Computed values

| Crystal | Symmetry | Case | Theory | Remark | Top optical phonon [cm-1] | measured |
|---|---|---|---|---|---|---|
| CaEu | P4/mmm | - | DFT (r2SCAN) | not the ground state; without LO-TO splitting | 125 | - |
| Ga2ZnS2Se2 | C2 | - | SevenNet-l3i5 (machine-learned potential) | without LO-TO splitting | 319 | - |
| wurtzite HgSe | P6_3mc | - | DFT (r2SCAN) | without LO-TO splitting | 174 | HgSe (F-43m): highest zone-centre phonon 133 cm⁻¹ (90 K, Raman scattering) |
| TiHfCN | P3m1 | - | PET-OMAD-S (machine-learned potential) | without LO-TO splitting | 727 | - |
| AlTi4N3 | P6_3/mmc | -1% biaxial strain parallel to (0001) | GFN1-xTB (tight binding) | without LO-TO splitting | 485 | unstrained AlTi4N3 (P63/mmc): highest zone-centre phonon 596 cm⁻¹ (highest Raman-active mode, E1g, Raman spectroscopy) |
| rocksalt HfN | Fm-3m | - | PET-OMAD-S (machine-learned potential) | without LO-TO splitting | 520 | - |
| Zn5CdMg2S8 | R3m | - | PET-OMat-S (machine-learned potential) | without LO-TO splitting | 383 | - |
| CaF2 | Fm-3m | +4.5% shear strain between [001] and [110] | DFT (r2SCAN) | without LO-TO splitting | 334 | unstrained CaF2 (fluorite, Fm-3m): highest zone-centre phonon 323 cm⁻¹ (single crystal, 300 K, Raman spectroscopy) |
| FeLaSi | P4/nmm | uniaxial [001] strain of -1.5% | DFT (PBEsol) | without LO-TO splitting | 387 | - |
| rocksalt MgS | Fm-3m | +0.75% biaxial strain parallel to (111) | DFT (PBEsol) | without LO-TO splitting | 237 | unstrained MgS (Fm-3m): highest zone-centre phonon 240 cm⁻¹ (infrared spectroscopy) |
| GaAs | - | +4.5% axial strain along [110] at fixed cross-section | DFT (PBE) | without LO-TO splitting | 243 | unstrained GaAs (F-43m): highest zone-centre phonon 267.5 cm⁻¹ (zone-centre TO phonon) |
| Cs2SiBrI5 | I4mm | - | MACE-MPA-0 (machine-learned potential) | without LO-TO splitting | 272 | - |
| Al2O3 | R3m | +0.75% biaxial strain parallel to (0001) | DFT (PBEsol) | without LO-TO splitting | 809 | unstrained Al2O3 (corundum, R-3c): highest zone-centre phonon 751 cm⁻¹ (ceramic, Raman backscattering) |
| cubic CdRbF3 | Pm-3m | lattice fixed to that of KCdF3 | BLYP | without LO-TO splitting | 408 | - |
| CdI2 | - | sheet, +4% biaxial strain in its plane | DFT (r2SCAN) | without LO-TO splitting | 133 | - |
| InGaO3 | R3c | -1.5% biaxial strain in the (0001) plane | DFT (PBEsol) | without LO-TO splitting | 651 | - |
| HfSSe | P2_1/m | - | SevenNet-l3i5+D3(BJ) (machine-learned potential) | without LO-TO splitting | 315 | - |
| InSbS3 | - | nanosheet | MACE-MPA-0 (machine-learned potential) | without LO-TO splitting | 329 | - |
| Al2Mg | Fd-3m | (001) in-plane biaxial strain of +1.5%, no out-of-plane cell relaxation | MACE-MPA-0 (machine-learned potential) | without LO-TO splitting | 278 | - |
| CsCl-type RbCl | - | - | DFT (PBE) | without LO-TO splitting | 84 | RbCl (Fm-3m): highest zone-centre phonon 118 cm⁻¹ (film, far-infrared transmission) |
| orthorhombic FeSe2 | - | - | DFT (PBE) | doubtful; without LO-TO splitting | 309 | - |
| WVCO | P3m1 | - | DFT (PBE) | without LO-TO splitting | 797 | - |
| SiCl3 | C2/m | +2.25% [010]/[100] shear strain | MACE-MPA-0+D3(BJ) (machine-learned potential) | without LO-TO splitting | 602 | - |
| BeCd5S3Se3 | P3m1 | - | MACE-MPA-0 (machine-learned potential) | without LO-TO splitting | 530 | - |